Computed values

CeSeF (P4/nmm), on the lattice of CeSF by PBEsol => magnetic moment 0.3 μB/atom
Au2Ni7 (P-31m) by GAM => volume 13 Å³/atom
Ga2ScBaO6 (R-3) by SCAN => density of states within about 0.2 eV of the Fermi level 1.297 states/eV per atom
Zn3Ni2Ti (P4/mmm) by PBEsol => bulk modulus 150 GPa
Ga4Ba3Ge2 (C2/m) by r2SCAN => density of states within about 0.2 eV of the Fermi level 0.389 states/eV per atom
PbGe9 (I-4m2), -0.5% equibiaxial strain in (100) by LDA => density of states within about 0.2 eV of the Fermi level 0.076 states/eV per atom
GaHg3Sr4 (Pmm2) by PET-MAD-S 1.6 (machine-learned potential) => bulk modulus 30 GPa
Cd4PbS5 (Imm2) by PET-MAD-S 1.6 (machine-learned potential) => lowest optical phonon at the zone centre (negative if imaginary) 23.55 cm⁻¹
MoN (P63/mmc), -1% biaxial strain in the (11-20) plane by PBEsol => volume 10 Å³/atom [experiment: unstrained MoN (P63mc): volume = 10.01 Å³/atom (diffraction)]
Co5Ti (F-43m) by PBEsol+DMFT => largest lasting moment of a d shell in the paramagnet 1.379 μB, largest instantaneous moment of a d shell 1.779 μB, mass enhancement of the quasiparticles 2.746
CS2 (P4_2/mnm), P = 2 GPa by HSE06+D3 => change in volume -24.45 %
CrK2SiO5 (Pmmn) by r2SCAN => magnetic moment 0.2 μB/atom
Zr6CN5 (C2/m), uniaxial strain ε = +1% along [010] by PBEsol => volume 12 Å³/atom
Pd5Hf3 (P4/mmm) by PBEsol => formation energy -0.8 eV/atom
1T-NbSe2 by r2SCAN+D3(BJ) => lattice constant a 3.482 Å, lattice constant c 6.241 Å, density 6.357 g/cm³, mean distance to the nearest neighbour 2.599 Å, shortest distance from Nb to its first shell of neighbours 2.599 Å, longest distance from Nb to its first shell of neighbours 2.599 Å [experiment: a = 3.53, c = 6.29 Å (1T); NbSe2 (P63/mmc): density = 6480 kg/m³, or 6.48 g/cm³]
Pd2AgSn (P4/mmm) by PBEsol => formation energy -0.4 eV/atom